Computed values

monoclinic Ag₂NiO₄Pt (P2/m, No. 10) (uniaxial strain ∥ [010]: +3%) was studied in HSE06, where its a-axis lattice constant equals 6.170 Å, its lattice parameter b equals 3.019 Å, its unit-cell parameter c equals 6.317 Å, its calculated density equals 8.486 g/cm3, its average distance from each atom to its closest neighbor equals 2.005 Å and its shortest bond length from Ni to its first coordination sphere equals 1.915 Å.
Within HSE06, tetragonal CdPb₆Se₇ (I4/mmm, No. 139) (+1% (110) biaxial strain) is found to have an a-axis lattice constant of 4.361 Å, a unit-cell parameter c of 43.01 Å, a calculated density of 7.750 g/cm3, an average distance from each atom to its closest neighbor of 2.918 Å, a shortest bond length from Cd to its first coordination sphere of 2.760 Å and a first-shell Cd bond distance (max.) of 3.101 Å.
Within r²SCAN, hexagonal HIOSr (P6₃mc, No. 186) (at a pressure of 6 GPa) is found to have an a-axis lattice constant of 4.095 Å, a unit-cell parameter c of 11.00 Å, a calculated density of 4.815 g/cm3, an average distance from each atom to its closest neighbor of 1.818 Å, a shortest bond length from O to its first coordination sphere of 0.967 Å and a first-shell O bond distance (max.) of 0.967 Å.
Within r²SCAN, tetragonal PtV (P4/mmm, No. 123) is found to have an a-axis lattice constant of 2.685 Å, a unit-cell parameter c of 3.884 Å, a calculated density of 14.59 g/cm3, an average distance from each atom to its closest neighbor of 2.685 Å and an average distance from V to its 12 nearest neighbors of 2.705 Å. In experiments on it, a = 2.694, c = 3.88 Å (diffraction).
Within r²SCAN, C54 titanium disilicide (-3.6% (001) biaxial strain) is found to have an a-axis lattice constant of 4.605 Å, a lattice parameter b of 7.930 Å, a unit-cell parameter c of 8.604 Å, a calculated density of 4.400 g/cm3, an average distance from each atom to its closest neighbor of 2.519 Å and a shortest bond length from Ti to its first coordination sphere of 2.537 Å. Experimentally, TiSi2 (Fddd) has a = 4.8, b = 8.27, c = 8.55 Å (quoted from Rosenkranz and Frommeyer, on the paper's own axes). Experimentally, unstrained TiSi2 (C54, Fddd) has a density of 4.126 g/cm³ (X-ray).
Within r²SCAN, orthorhombic ordered In₀.₂Al₀.₈Sb₀.₂As₀.₈ (Imm2, No. 44) is found to have an a-axis lattice constant of 4.145 Å, a lattice parameter b of 4.145 Å, a unit-cell parameter c of 29.30 Å, a calculated density of 4.250 g/cm3, an average distance from each atom to its closest neighbor of 2.510 Å and a shortest bond length from As to its first coordination sphere of 2.474 Å.
Within r²SCAN, B1 hafnium monocarbide is found to have an a-axis lattice constant of 4.641 Å, a calculated density of 12.66 g/cm3, an average distance from each atom to its closest neighbor of 2.320 Å and an average distance from Hf to its 6 nearest neighbors of 2.320 Å. Experiment gives HfC (Fm-3m) a = 4.619 Å (NaCl type, 293 K) and a density of 12.6 g/cm³ (theoretical density).
Within r²SCAN, A15 BiNb₃ is found to have an a-axis lattice constant of 5.352 Å, a calculated density of 10.56 g/cm3 and an average distance from each atom to its closest neighbor of 2.755 Å. In experiments on it, a = 5.32 Å (powder).
Within r²SCAN, tetragonal Pt₅W (P4/mmm, No. 123) is found to have an a-axis lattice constant of 2.764 Å, a unit-cell parameter c of 12.03 Å, a calculated density of 20.95 g/cm3, an average distance from each atom to its closest neighbor of 2.748 Å and an average distance from W to its 12 nearest neighbors of 2.743 Å.
rhombohedral As₂In₇P₂Sb₃ (R3m, No. 160) was studied in r²SCAN, where its a-axis lattice constant equals 4.415 Å, its unit-cell parameter c equals 75.86 Å, its calculated density equals 5.372 g/cm3 and its average distance from each atom to its closest neighbor equals 2.657 Å.
Within HSE06, rhombohedral BiBrCa₂ (R3̄m, No. 166) (uniaxial strain ∥ [0001]: +2%) is found to have an a-axis lattice constant of 4.622 Å, a unit-cell parameter c of 21.95 Å, a calculated density of 4.527 g/cm3, an average distance from each atom to its closest neighbor of 3.180 Å, a shortest bond length from Bi to its first coordination sphere of 3.120 Å and a first-shell Bi bond distance (max.) of 3.120 Å.
CuAg2C3N3S3 (Cm) was studied in r²SCAN, where its a-axis lattice constant equals 7.083 Å, its lattice parameter b equals 12.26 Å, its unit-cell parameter c equals 6.063 Å, its calculated density equals 3.058 g/cm3, its average distance from each atom to its closest neighbor equals 1.519 Å and its β (conventional cell) equals 110.7 °.
orthorhombic silver tetrathiophosphate (Ag₃PS₄) (Pmn2₁, No. 31) (-1% (100) biaxial strain) was studied in r²SCAN, where its a-axis lattice constant equals 7.718 Å, its lattice parameter b equals 6.840 Å, its unit-cell parameter c equals 6.445 Å, its calculated density equals 4.713 g/cm3, its average distance from each atom to its closest neighbor equals 2.229 Å and its shortest bond length from S to its first coordination sphere equals 2.046 Å. Experimentally, Ag3PS4 (Pmn21) has a = 7.638, b = 6.853, c = 6.498 Å (single crystal, 296 K, single-crystal XRD, on the paper's own axes).
Within r²SCAN, tetragonal ordered InAs₀.₂₅P₀.₂₅Sb₀.₅ (I4̄, No. 82) (uniaxial strain ∥ [001]: +1%) is found to have an a-axis lattice constant of 6.264 Å, a unit-cell parameter c of 12.63 Å, a calculated density of 5.419 g/cm3, an average distance from each atom to its closest neighbor of 2.655 Å, a shortest bond length from P to its first coordination sphere of 2.586 Å and a first-shell P bond distance (max.) of 2.586 Å.
orthorhombic AlCrSe₃ (Cmc2₁, No. 36) was studied in r2SCAN+rVV10, where its a-axis lattice constant equals 3.772 Å, its lattice parameter b equals 19.37 Å, its unit-cell parameter c equals 6.139 Å, its calculated density equals 4.678 g/cm3 and its average distance from each atom to its closest neighbor equals 2.403 Å.
Within r²SCAN, trigonal Ge₄SiSn₇ (P3m1, No. 156) (+1.6% (0001) biaxial strain) is found to have an a-axis lattice constant of 4.443 Å, a unit-cell parameter c of 21.35 Å, a calculated density of 5.230 g/cm3, an average distance from each atom to its closest neighbor of 2.670 Å, a shortest bond length from Sn to its first coordination sphere of 2.616 Å and a first-shell Sn bond distance (max.) of 2.818 Å.
PdCu2 (C2/m) (at 8 GPa) was studied in r²SCAN, where its a-axis lattice constant equals 7.915 Å, its lattice parameter b equals 3.736 Å, its unit-cell parameter c equals 5.120 Å, its calculated density equals 10.62 g/cm3, its average distance from each atom to its closest neighbor equals 2.523 Å and its shortest bond length from Pd to its first coordination sphere equals 2.516 Å.
Within r2SCAN+rVV10, trigonal S₂Se₂Sn₃Te₂ (P3m1, No. 156) is found to have an a-axis lattice constant of 3.856 Å, a unit-cell parameter c of 19.03 Å, a calculated density of 5.650 g/cm3 and an average distance from each atom to its closest neighbor of 2.724 Å.
Within r²SCAN, Sc4PdAg3 (P4/mmm) is found to have an a-axis lattice constant of 3.381 Å, a unit-cell parameter c of 13.57 Å, a calculated density of 6.525 g/cm3 and an average distance from each atom to its closest neighbor of 2.916 Å.
Within HSE06, tetragonal ordered In₀.₈Ga₀.₂P₀.₈As₀.₂ (I4̄m2, No. 119) (at a pressure of 2 GPa) is found to have an a-axis lattice constant of 4.094 Å, a unit-cell parameter c of 29.14 Å, a calculated density of 4.948 g/cm3, an average distance from each atom to its closest neighbor of 2.495 Å, a shortest bond length from In to its first coordination sphere of 2.526 Å and a first-shell In bond distance (max.) of 2.585 Å.
Within r²SCAN, monoclinic B₂O₄SSeY₂ (Cm, No. 8) is found to have an a-axis lattice constant of 16.48 Å, a lattice parameter b of 5.514 Å, a unit-cell parameter c of 4.166 Å, a calculated density of 3.284 g/cm3, an average distance from each atom to its closest neighbor of 1.815 Å and a β (conventional cell) of 90.08 °.
MgGeP2 (I-42d) was studied in HSE06, where its a-axis lattice constant equals 5.762 Å, its unit-cell parameter c equals 10.62 Å, its calculated density equals 2.994 g/cm3, its average distance from each atom to its closest neighbor equals 2.383 Å, its shortest bond length from Ge to its first coordination sphere equals 2.331 Å and its first-shell Ge bond distance (max.) equals 2.331 Å. In experiments on MgGeP2 (sphalerite, F-43m), the density is 2.92 g/cm³ (298 K, X-ray).
trigonal ordered Ga₀.₂₅Al₀.₇₅P₀.₂₅As₀.₇₅ (P3m1, No. 156) was studied in r²SCAN, where its a-axis lattice constant equals 3.968 Å, its unit-cell parameter c equals 13.05 Å, its calculated density equals 3.792 g/cm3 and its average distance from each atom to its closest neighbor equals 2.423 Å.
pyrophyllite dehydroxylate (Al₂O₁₁Si₄) was studied in rVV10, where its a-axis lattice constant equals 5.230 Å, its lattice parameter b equals 5.236 Å, its unit-cell parameter c equals 9.475 Å, its calculated density equals 2.537 g/cm3, its average distance from each atom to its closest neighbor equals 1.645 Å and its average distance from Si to its 4 nearest neighbors equals 1.638 Å. Measurements on Al2O11Si4 (P-1) find a = 5.191 Å (powder X-ray diffraction, on the paper's own axes).
Within r²SCAN, Mg2ZnO3 (Immm) is found to have an a-axis lattice constant of 2.989 Å, a lattice parameter b of 4.221 Å, a unit-cell parameter c of 8.958 Å, a calculated density of 4.760 g/cm3, an average distance from each atom to its closest neighbor of 2.096 Å and a shortest bond length from O to its first coordination sphere of 2.089 Å.
Within r²SCAN, tetragonal Al₃Cu₃NbTa (P4mm, No. 99) (-1.5% (001) biaxial strain) is found to have an a-axis lattice constant of 3.787 Å, a unit-cell parameter c of 8.050 Å, a calculated density of 7.844 g/cm3, an average distance from each atom to its closest neighbor of 2.623 Å, a shortest bond length from Cu to its first coordination sphere of 2.552 Å and a first-shell Cu bond distance (max.) of 2.940 Å.
trigonal Al₂LaPt₂Sc (P3̄m1, No. 164) (at a pressure of 4 GPa) was studied in r²SCAN, where its a-axis lattice constant equals 4.421 Å, its unit-cell parameter c equals 6.925 Å, its calculated density equals 8.898 g/cm3, its average distance from each atom to its closest neighbor equals 2.727 Å, its shortest bond length from La to its first coordination sphere equals 3.278 Å and its first-shell La bond distance (max.) equals 3.462 Å.
Within r²SCAN, orthorhombic Al₃GaN₃P (Amm2, No. 38) (uniaxial strain ∥ [010]: -1.5%) is found to have an a-axis lattice constant of 3.293 Å, a lattice parameter b of 6.598 Å, a unit-cell parameter c of 9.315 Å, a calculated density of 3.671 g/cm3, an average distance from each atom to its closest neighbor of 1.980 Å and a shortest bond length from P to its first coordination sphere of 2.169 Å.
Within PBEsol, Nb6V4CrFe (C2/m) (remark: doubtful) is found to have an a-axis lattice constant of 8.679 Å and a unit-cell parameter c of 6.976 Å.
Within r²SCAN, monoclinic AsRbS₂ (Cc, No. 9) (-1% (010) biaxial strain) is found to have an a-axis lattice constant of 12.99 Å, a lattice parameter b of 6.635 Å, a unit-cell parameter c of 6.180 Å, a calculated density of 2.932 g/cm3, an average distance from each atom to its closest neighbor of 2.457 Å and a shortest bond length from Rb to its first coordination sphere of 3.197 Å.
Within HSE06, tetragonal ordered PbS₀.₂Se₀.₆Te₀.₂ (I4mm, No. 107) (uniaxial strain ∥ [001]: -1.5%) is found to have an a-axis lattice constant of 4.398 Å, a unit-cell parameter c of 30.95 Å, a calculated density of 7.948 g/cm3, an average distance from each atom to its closest neighbor of 2.969 Å, a shortest bond length from Te to its first coordination sphere of 3.125 Å and a first-shell Te bond distance (max.) of 3.279 Å.
Within r²SCAN, rhombohedral ordered GaP₀.₈Sb₀.₂ (R3m, No. 160) (at a pressure of 6 GPa) is found to have an a-axis lattice constant of 3.860 Å, a unit-cell parameter c of 47.48 Å, a calculated density of 4.831 g/cm3, an average distance from each atom to its closest neighbor of 2.332 Å, a shortest bond length from P to its first coordination sphere of 2.292 Å and a first-shell P bond distance (max.) of 2.345 Å.